r²SCAN+rVV10 run on FeGa2S4 (I-42m) finished: average volume per atom = 20.6 Å³/atom [experiment: FeGa2S4 (P-3m1): volume 19.91 Å³/atom (diffraction)]
r²SCAN run on La2Lu4O9 (C2/m, No. 12) finished: average volume per atom = 14.2 Å³/atom
HSE run on RbBa2F5 (R3m) finished: average volume per atom = 21.4 Å³/atom
r²SCAN+D3 run on SrGa2Se4 (Cccm) finished: average volume per atom = 26.5 Å³/atom
HSE run on Lu4In2O9 (C2/m, No. 12) finished: average volume per atom = 13.0 Å³/atom
r²SCAN+rVV10 run on KYSe2 (R-3m, No. 166) finished: average volume per atom = 28.6 Å³/atom
r²SCAN run on MgHfFe3Ge (P-3m1) finished: average volume per atom = 14.7 Å³/atom
GGA-PBE run on Na3AlP2 (Ibam, No. 72) finished: average volume per atom = 22.9 Å³/atom [experiment: volume 22.63 Å³/atom (diffraction)]
r²SCAN run on Cs4CoO3 (Imm2, No. 44) finished: average volume per atom = 39.8 Å³/atom
r²SCAN+rVV10 run on AgUCl4 (P3, No. 143) finished: average volume per atom = 22.8 Å³/atom
GGA-PBEsol run on CsPbBr2Cl (Pnma, No. 62) finished: average volume per atom = 37.3 Å³/atom
r²SCAN+rVV10 run on DyB3O6 (C2/c, No. 15) finished: average volume per atom = 9.9 Å³/atom